monoclinic Pb4SSeTe2 (space group P2/m) was studied in PET-MAD-S 1.6 (machine-learned potential), where its average volume per atom equals 32 Å³/atom. monoclinic Ge2O8SiW (space group C2/m) was studied in SevenNet-0+D3(BJ) (machine-learned potential), where its average volume per atom equals 10 Å³/atom. tetragonal Fe2O6SnSr (space group P4/mmm) (at 1.5 GPa) was studied in DFT-PBE, where its average volume per atom equals 11 Å³/atom. defect chalcopyrite CdIn2Se4 (space group I-4) was studied in PET-MAD-S 1.6+D3(BJ) (machine-learned potential), where its average volume per atom equals 29 Å³/atom. B4 magnesium monosulfide was studied in PET-OMat-S (machine-learned potential), where its average volume per atom equals 23 Å³/atom. In the lab, MgS (Fm-3m) shows a volume of 17.61 Å³/atom (diffraction). ScPtZn (space group Cmcm) was studied in DFT-PBEsol, where its average volume per atom equals 17 Å³/atom. cubic Li5O8V4 (space group F-43m) was studied in DFT-PBE (remark: not the ground state), where its average volume per atom equals 9 Å³/atom. Within PW91, InCu3O2 (space group R-3m) (+1.2% biaxial strain in the (0001) plane) is found to have an average volume per atom of 17 Å³/atom. Within PBE+D4, tetragonal CuSe3 (space group P4/mmm) is found to have an average volume per atom of 21 Å³/atom. orthorhombic Co3Ir (space group Pmm2) was studied in MACE-MPA-0 (machine-learned potential), where its average volume per atom equals 12 Å³/atom. orthorhombic SeTeW (space group Pnnm) was studied in rev-vdW-DF2, where its average volume per atom equals 23 Å³/atom. Within PBE+U, cubic Ag4F7Fe (space group F-43m) is found to have an average volume per atom of 19 Å³/atom. Within DFT-PBEsol, tetragonal In4Ni3 (space group I4/mmm) is found to have an average volume per atom of 16 Å³/atom. Sr4CoTaO8 (space group Cmmm) was studied in PBE+U, where its average volume per atom equals 14 Å³/atom. monoclinic Al3B5N8 (space group C2) was studied in DFT-PBE, where its average volume per atom equals 9 Å³/atom. Within MACE-MPA-0 (machine-learned potential), orthorhombic C4HfNb2Ta (space group Cmmm) (at 3 GPa) is found to have an average volume per atom of 11 Å³/atom.